Calculations on wurtzite GaN co-doped with Ca (16.7% of cation sites) and Sn (16.7% of cation sites) (zero pressure, one Ga₃₂Ca₈Sn₈N₄₈ SQS) with r2SCAN+rVV10 (remark: not checked against measurements) yield an a lattice parameter of 3.329 Å and a c of 5.351 Å.
Calculations on Sc-doped polar orthorhombic (Pca2_1) ZrO₂ with Sc on 6.25% of cation sites, compensating vacancies on 1.56% and uncompensated vacancies on 3.12% of the O sites (zero pressure, one Zr₃₀Sc₂O₆₁ SQS) with HSE06 (remark: not checked against measurements) yield an a lattice parameter of 5.255 Å, a b-axis length of 5.055 Å and a c of 5.080 Å.
Calculations on polar orthorhombic (Pca21) ZrO2 with Y on 12.5% of the cation sites and compensating vacancies on 3.12% of the O sites (stress-free, one quasi-random Zr28Y4O62 cell) with PBEsol (remark: a more distorted form of the stress-free polar phase is lower) yield an a lattice parameter of 5.268 Å, a b-axis length of 5.090 Å and a c of 5.139 Å.
Calculations on magnesium-doped wurtzite ZnO, 25% of cation sites, column-ordered along the c direction (Zn₃₆Mg₁₂O₄₈ supercell, zero stress) with r2SCAN (remark: not checked against measurements) yield an a lattice parameter of 3.244 Å and a c of 5.184 Å.
With LDA, we obtain for wurtzite AlN co-doped with Ga (8.33% of cation sites) and La (8.33% of cation sites) (zero pressure, one Al₄₀Ga₄La₄N₄₈ SQS) (remark: not checked against measurements) an a lattice parameter of 3.161 Å and a c of 5.065 Å.
With r2SCAN, we obtain for wurtzite ZnO co-doped with Na (4.17% of cation sites) and In (4.17% of cation sites) (zero pressure, one Zn₄₄Na₂In₂O₄₈ SQS) (remark: not checked against measurements) an a lattice parameter of 3.264 Å and a c of 5.232 Å.
With r2SCAN, we obtain for alpha-tungsten monoboride (space group No. 141) a unit-cell parameter a of 3.129 Å and a lattice constant c of 16.898 Å. As measured, it has a = 3.115, c = 16.92 Å (α-MoB type, tetragonal).
With PBEsol, we obtain for SrAu₅ (space group No. 191) a unit-cell parameter a of 5.6053 Å and a lattice constant c of 4.5656 Å. When it is measured, a = 5.627, c = 4.616 Å (diffraction).
With PBEsol, we obtain for Al₀.₈₃Sc₀.₁₇N:In (8.33 cat%), layered hexagonal structure with the layers fixed flat (zero pressure, one Al₃₆Sc₈In₄N₄₈ SQS) (remark: not checked against measurements) an a lattice parameter of 3.402 Å and a c of 4.288 Å.
Calculations on TaPd (space group No. 129) with r2SCAN yield a unit-cell parameter a of 3.288 Å and a lattice constant c of 6.069 Å.
With r2SCAN+rVV10, we obtain for polar orthorhombic (Pca21) Hf0.5Zr0.5O2 with Sr on 3.12% of the cation sites and compensating vacancies on 1.56% of the O sites ((111) film at -2% biaxial strain, one quasi-random Zr16Hf15SrO63 cell) (remark: not checked against measurements) an a lattice parameter of 5.215 Å, a b-axis length of 5.012 Å and a c of 5.053 Å.
With r2SCAN+rVV10, we obtain for vacancy-compensated Ti-doped zinc-blende Al₀.₆₇Sc₀.₃₃N (Ti on 18.8% and vacancies on 6.25% of cation sites) (zero pressure, one Al₂₀Sc₁₆Ti₉N₄₈ SQS) (remark: not checked against measurements) an a lattice parameter of 4.570 Å.